First-principles data

B1 InN, on the lattice of ZrN / SevenNet-l3i5 (machine-learned potential) (remark: without LO-TO splitting) / maximum zone-center phonon frequency (no LO-TO splitting): 329 cm^-1 [experiment: InN (F-43m): highest zone-centre phonon 457 cm⁻¹ (film, Raman scattering)]
calcium lead fluoride (CaPbF4) (space group P4/nmm, No. 129) / optB88-vdW / me*: 0.63 m0
HfOs2 (space group P63/mmc), +0.75% uniaxial strain along [11-20] / MACE-MPA-0 (machine-learned potential) / E_strain: 0.700 meV per atom / tension-positive uniaxial stress: 1.781 GPa
lanthanum yttrium oxide (LaYO3) (space group P3m1, No. 156) / PBE (remark: doubtful) / average nearest-neighbour interatomic distance: 2.333 angstrom / mean bond length between the Y site and its 4 nearest neighbours: 2.241 angstrom
potassium iodide (KI3) (space group I4/mmm, No. 139), on the lattice of RbI3 / LDA (remark: doubtful: it relaxed to a cell whose proportions differ from the given one's by over 8%) / DOS within ~0.2 eV of EF: 0.793 states/eV per atom
KMgNiO6I (space group P312), +1.2% biaxial strain in the (0001) plane / CHGNet 0.3.0+D3(BJ) (machine-learned potential) / atomic volume: 15.3 A^3/atom
Ge2ZrSiO6 (space group Pmm2), at 3 GPa / PBEsol / atomic volume: 11.8 A^3/atom
indium yttrium aluminum nitride (InY3Al2N6) (space group P3m1, No. 156) / SCAN / harmonic average of the effective mass of holes over crystal directions: 0.518 m0
ordered Ga0.75Al0.25P0.25As0.75 (space group Cm, No. 8) / PBE / calculated VBM–CBM gap: 0.70 eV
YGa5Al2O12 (space group R3) / GFN1-xTB (tight binding) / stiffness matrix element C44: 16.30 GPa / VRH Poisson's ratio: 0.400 / isotropic aggregate VP: 5.482 km/s / speed of sound (shear waves, polycrystal): 2.237 km/s / Debye temperature (elastic): 344.7 K
InGaSe2, sheet / WC (remark: doubtful) / valence band maximum below the vacuum level: 5.99 eV
ruthenium platinum cobalt silicide (RuPtCo4Si6) (space group I-42m, No. 121) / PBEsol / calculated VBM–CBM gap: 0.00 eV
InAl2GaS6 (space group Cm) / PBE / E_f: -0.76 eV/atom
LiMg intermetallic (space group P4/mmm, No. 123), on the lattice of LiBi / LDA / DOS within ~0.2 eV of EF: 0.429 states/eV per atom / mean carrier speed at the Fermi energy: 9.329 10⁵ m/s
SnCdGe2N4 (space group Cm) / PET-MAD-S 1.6 (machine-learned potential) / lowest zone-center optical phonon frequency (negative if imaginary): -81.32 cm^-1
lanthanum palladium phosphide (LaPd2P2) (space group I4/mmm, No. 139) / PET-OMat-S (machine-learned potential) / atomic volume: 17.8 A^3/atom